Computed values

We ran VASP (PBEsol) on 400 °C-annealed GaAs with a GaSb content of 8% and magnesium doping of 10^19.35 cm⁻³ (growth conditions: 500 °C, anion share 0.6, 10^−1 bar hydrogen) and found that its log₁₀ of the hole density in cm⁻³ is 19.35, its acceptor level above the valence band maximum is 0.0194 eV, its log₁₀ of the solubility C_sol in cm⁻³ is 18.80 and its chemical potential excess over saturation is 0.155 eV.

We ran PET-MAD, by classical dynamics on TlBiF4 (P4/mmm) (element: F, temperature: 800, vacancies: 0) and found that its log10 of the F tracer diffusivity (or its upper bound) at 800 K in the defect-free crystal from universal MLIP molecular dynamics is -4.88 cm²/s, its base-10 logarithm of the fluorine ionic conductivity (or its upper limit) in the pristine crystal at 800 K from molecular dynamics with a universal interatomic potential is 0.03 S/cm and its activation energy for F diffusion in the perfect crystal from MD with a universal potential is 0.19 eV.

Experiment gives USb2 (P4/nmm) a density of 10.04 g/cm³ (tetragonal). We ran DFT (r2SCAN) on uranium diantimonide (P4/nmm) and found that its mass per unit volume is 9.53 g cm⁻³, its decomposition energy (negative if stable) is -47 meV atom⁻¹, its E_coh is 4.07 eV/atom and its D(EF) is 0.50 per eV per atom.

We ran DFT-PBEsol on Mg2Zn5Ge4TeO18 (P3) and found that its hydrogenic donor binding energy is 21.67 meV, its donor Bohr radius is 23.7 Å and its ε_static (point-charge screening) is 14.0.

We ran our DFT code (PBE, 216 sites) on VV⁰ in 3C-SiC with back Sn at (−2, −1.1, −2)% strain and found that its axial zero-field splitting is 1112 MHz, its rhombic zero-field splitting parameter E is 52.4 MHz, its isotropic ¹³C hyperfine coupling constant A_iso at C1 is 97.4 MHz and its ¹³C anisotropic hyperfine parameter b (C1 site) is 17.8 MHz.

We ran DFT (r2SCAN) on Pt4SiP7 (R3) and found that its calculated energy gap is 0.00 eV.

We ran DFT-PBE on BaPt2(0001) (P6/mmm) and found that its E_surf is 0.85 J/m^2.

We ran DFT (r2SCAN) on HfOsP (P-62m) and found that its atomic volume is 15.0 Å^3/atom.

We ran r2SCAN+rVV10 on CsCu2Si (P63/mmc) and found that its formation energy is -0.05 eV/atom.

We ran DFT (r2SCAN) on CH2O2 (Pna21) and found that its mass per unit volume is 1.56 g cm⁻³, its decomposition energy (negative if stable) is 123 meV atom⁻¹ and its E_coh is 4.51 eV/atom.

We ran our DFT code (r2SCAN) on phosphorus-doped GaSe with a dopant concentration of 10^18 cm⁻³, grown at 500 °C and anion share 0.75 and found that its log₁₀ of the hole density in cm⁻³ is 16.95, its acceptor level above the valence band maximum is 0.193 eV, its log10 of the compensating charge concentration in cm⁻³ is 12.52 and its chemical potential excess over saturation is 0.458 eV.

We ran r2SCAN+rVV10 on LaRh2As2 (P4/nmm) and found that its mass per unit volume is 8.91 g cm⁻³, its decomposition energy (negative if stable) is -17 meV atom⁻¹, its E_coh is 5.48 eV/atom and its D(EF) is 0.52 per eV per atom.

When AuInGa(1 1 0) (F-43m) is calculated with r2SCAN+rVV10, the workfunction is 4.50 eV.

When Pb3Br2F4 (I4/mmm) is calculated with r2SCAN+rVV10, the atomic volume is 20.3 Å^3/atom.

When a crystal of WSe2 with niobium doping of 10^19.6 per cm³, thermally annealed at 425 °C following 600 °C growth at anion share 0.3 under hydrogen at 10^−3.5 bar is calculated with VASP (PBEsol with hybrid band edges), the log₁₀ of the hole density in cm⁻³ is 18.76, the log₁₀ of the solubility C_sol in cm⁻³ is 20.35 and the chemical potential excess over saturation is -0.354 eV.

We ran DFT (r2SCAN) on CuS (P-3m1) and found that its magnetic moment is 0.00 μB/atom.

When Si, doped with 10^19 cm⁻³ Be, grown at 1100 °C is calculated with VASP (PBEsol with hybrid band edges), the log₁₀ of the hole density in cm⁻³ is 17.94, the log₁₀ of the solubility C_sol in cm⁻³ is 17.11 and the chemical potential excess over saturation is 0.307 eV.

When caesium hexafluorohafnate (P-3m1) is calculated with DFT (r2SCAN), the formation energy is -3.72 eV/atom.

When Fe2CoNi (P4/mmm) is calculated with DFT (r2SCAN), the magnetic moment is 2.17 μB/atom.

When a neutral oxygen vacancy defect in cadmium pyroantimonate (Fd-3m) is calculated with DFT (r2SCAN), the net magnetic moment of the vacancy supercell relative to the pristine supercell is 0.00 Bohr magnetons.

When CaZrTe (I4/mmm) (nonmagnetic calculation) is calculated with r2SCAN+rVV10, the formation energy is -0.91 eV/atom.

We ran r2SCAN+U on Ba2MnTeO6 (Fm-3m) and found that its formation energy is -2.41 eV/atom.

When PbSnF6 (R-3) is calculated with hybrid DFT (HSE06), the calculated min. direct gap is 7.07 eV and the calculated band gap including spin-orbit coupling is 6.34 eV.

We ran r2SCAN+rVV10 on K3Ir4As4(1 1 0) (I-43m) (another cut of the same face) and found that its E_surf is 0.97 J/m^2.

When TlAlF6 (P42/m) is calculated with hybrid DFT (HSE06), the calculated min. direct gap is 4.33 eV.

When Cs3TlV2O6F2 (P-3m1) is calculated with G₀W₀@r2SCAN, before the exciton, the calculated G₀W₀ quasiparticle gap (excitonic effects neglected) is 6.17 eV.

We ran DFT (r2SCAN) on CuZnS2(11-20) (R3m) and found that its E_surf is 0.56 J/m^2.

When CdInIO6 (P321) is calculated with HSE06+D3, the atomic volume is 12.6 Å^3/atom.

We ran DFT (r2SCAN) on Rb2Li3InS4 (Pmc21) and found that its calculated min. direct gap is 3.02 eV.

Measurements on HgAl2Se4 (I-4) find a volume of 24.99 Å³/atom (diffraction). When defect chalcopyrite HgAl2Se4 (I-4) is calculated with hybrid DFT (HSE06), the atomic volume is 26.2 Å^3/atom.

We ran r2SCAN+U (on a learned potential's structures, which DFT didn't relax again where its forces were small, with any size correction from that potential's own relaxations) on Li2Cr3VO8 (R-3m) and found that its Li vacancy migration barrier is 0.27 eV.

We ran VASP (PBEsol with hybrid band edges) on SiC (polytype 4H, dopant Ga, dopant concentration 10^20.6/cm³, growth temp. 2200 °C, anion share 0.8) (remark: in holes, at the solubility limit) and found that its log10 of the maximum achievable doping in cm⁻³ is 15.70.